Calculated properties

YRe2SiC in Cmcm
functional: r2SCAN+rVV10
E_f: -0.54 eV per atom

Cu2Ga2SeS3 in C2
functional: r²SCAN
theoretical energy band gap: 1.05 eV
lab value: CuGaS1.5Se0.5 (alloy, I-42d): optical gap = 2.14 eV (absorption)

YCoGe in No. 62
functional: r2SCAN+rVV10
maximum local magnetic moment: 1.30 Bohr magnetons
magnetization: 0.00 T
abs(P(E_F)): 0.00 %
magnetic energy difference ΔE = E_other − E_FM (lowest-energy other order): -67 meV per magnetic atom

VCoB3 in Cmcm
functional: r2SCAN+rVV10
G: 227 GPa
Young's modulus E: 547 GPa

K₃PdHg₂ in No. 71
functional: r²SCAN
incompressibility: 10 GPa

NaBi₂FeO₆(011̄2) slab in No. 146
functional: r2SCAN+U
remark: may be polar
surface energy σ: 0.78 J m⁻²

Ir₄Zn₃Si in No. 229
functional: r²SCAN
remark: with spin-orbit coupling
energy above the lowest-energy combination of other phases: 42 meV per atom

ScMo in No. 221
functional: a calculation of the electrons' pair interaction (RPA screening on LDA's bands)
electron-electron repulsion parameter μ: 0.56

orthorhombic Fe₃B in No. 62, F interstitial
functional: r²SCAN
single-atom fluorine binding energy in the host: -0.39 eV
ΔV on adding one F atom: 11.7 Å³
Δμ_tot of the cell upon incorporation of a single F atom: 1.25 Bohr magnetons

V₂SiO₄ in No. 12
functional: r2SCAN+U
net spin moment: 0.00 μB per atom

CrTi₂O₅ in No. 2
functional: r2SCAN+U
energy cost of O₂ loss: 7.93 eV per molecule
weight fraction released as O₂ in the first step: 11.7 %

SrCaO2 in R-3m
functional: the study of doping limits (r2SCAN, against HSE06's band edges)
n-type pinning energy below the CBM: -0.05 eV
VBM-referenced Fermi energy at the hole-doping limit: 0.11 eV

TaNb₄W₄(310) slab in No. 139
functional: r²SCAN
surface energy σ: 3.15 J m⁻²

orthorhombic Y₃Ge₅(031) slab
functional: r²SCAN
r²SCAN adsorption energy E_ads of molecularly adsorbed N₂: -0.56 eV

PdSeO4 in C2/c
functional: r2SCAN+rVV10
average volume per atom: 14.0 Å^3/atom

Dy₃Rh₂In₃(101̄0) slab in No. 189
functional: RPBE
RPBE-calculated hydrogen adsorption energy ΔE_H*: -0.40 eV
RPBE-calculated sulfur adsorption energy ΔE_S*: -2.15 eV
RPBE adsorption energy difference E_ads(H) − E_ads(S): 1.75 eV

VAs in No. 63
functional: r²SCAN
density: 6.39 g/cm3
energy above the lowest-energy combination of other phases: -90 meV per atom
cohesive energy: 4.42 eV per atom
density of states at the Fermi energy: 0.29 per eV per atom
lab value: VAs (Pnma): density = 6.28 g/cm³

MgTaPt6 in Fm-3m
functional: r²SCAN
mean surface energy of the equilibrium morphology: 2.07 J m⁻²
degree of flatness of the equilibrium particle shape: 1
Wulff shape elongation: 1
sphericity (Wulff construction): 0.93
formation energy of a 5 nm nanoparticle: -0.497 eV per atom

orthorhombic BeSiN₂
functional: r2SCAN+rVV10
interband spacing to the next-higher band at the electron band edge: 0.63 eV
smallest energy separation to the next band among states near the valence band maximum: 0.00 eV
hole effective mass in the lightest direction: 1.01 mₑ
highest hole effective mass in any crystal direction: 2.61 mₑ
splitting between the spin-up and spin-down valence band maxima: 0.00 eV
energy separation to the next band at the valence band maximum: 0.02 eV

Mg₂TeBr₂ in No. 166
functional: HSE06+D3
net spin moment: 0.00 μB per atom

gamma-Mg₂GeO₄
functional: DD-r2SCANH with spin-orbit coupling
DD-r2SCANH minimum direct gap minus fundamental gap: 0.00 eV

ordered Mg₀.₅Cd₀.₂₅Zn₀.₂₅S in No. 121
functional: r2SCAN+rVV10
density: 3.31 g/cm3
energy above the lowest-energy combination of other phases: 36 meV per atom
cohesive energy: 3.62 eV per atom

FeCo₄Al₃(110) slab in No. 123
functional: r²SCAN
remark: on (110), N next to Al and Co, H to Co
dissociation barrier of adsorbed NH₃ (r2SCAN): 1.03 eV
r2SCAN NH₃(g) dissociative chemisorption barrier: 0.25 eV
final-state energy for NH₃ dissociation onto adjacent sites (r2SCAN): -0.74 eV
transition-state energy E_TS for dissociative adsorption of NH₃ (r²SCAN): 0.25 eV

Mg₄Ag₅In in No. 123
functional: r²SCAN
average volume per atom: 18.3 Å^3/atom

Fe₂IrGa(210) slab in No. 216
functional: r2SCAN+rVV10
E_vac − E_F: 4.48 eV

C15 CaNi₂ in No. 227
functional: r²SCAN
theoretical energy band gap: 0.00 eV
lab value: band gap = 0 eV (a metal, no gap)

BaSiN₂ in No. 64
functional: DD-RSH-CAM with spin-orbit coupling
theoretical minimum direct energy gap less the fundamental gap with the dielectric-dependent range-separated hybrid DD-RSH-CAM: 0.16 eV

Zr₂N(011̄2) slab in No. 164
functional: r²SCAN
surface energy σ: 1.87 J m⁻²

YMgSn₂(101) slab in No. 121
functional: r²SCAN
surface energy σ: 0.92 J m⁻²

Sr₃Mn₂O₇ in No. 139
functional: r²SCAN
density: 5.59 g/cm3
cohesive energy: 5.35 eV per atom

Pd3Ag5 in R-3m, (0001) surface
functional: r²SCAN
surface energy σ: 1.15 J m⁻²

La3Ni3Zn in Cmcm
functional: GGA-PBEsol
incompressibility: 75 GPa